Simulation summary

[rev-vdW-DF2] TiTeSe (space group P3m1): calculated energy gap = 0.00 eV
[HSE] ThGeF8 (space group P4/nbm): calculated energy gap = 5.07 eV
[DFT-LDA] MgPd2In2Sn (space group R3m): calculated energy gap = 0.00 eV
[HSE] Ca(NH2)2 (space group C2/m): calculated energy gap = 4.11 eV
[HSE] Tl3GaS3 (space group P-1): calculated energy gap = 1.75 eV
[HSE] K2PtI6 (space group P21/c): calculated energy gap = 1.58 eV; vs measured: K2PtI6 (P4/mnc): band gap = 1.36 eV (powder)
[r²SCAN] YAlF6 (space group R-3m): calculated energy gap = 6.94 eV
[r²SCAN] ScMg3 (space group Fm-3m): calculated energy gap = 0.00 eV
[r²SCAN] Li2SrO2 (space group P-3m1): calculated energy gap = 3.73 eV
[GGA-PBE] NaCuSe (space group P4/nmm): calculated energy gap = 0.00 eV
[HSE] CuAcO2 (space group Pnma): calculated energy gap = 3.90 eV
[r²SCAN] Cs6LaSc(AsO4)4 (space group Pm): calculated energy gap = 4.41 eV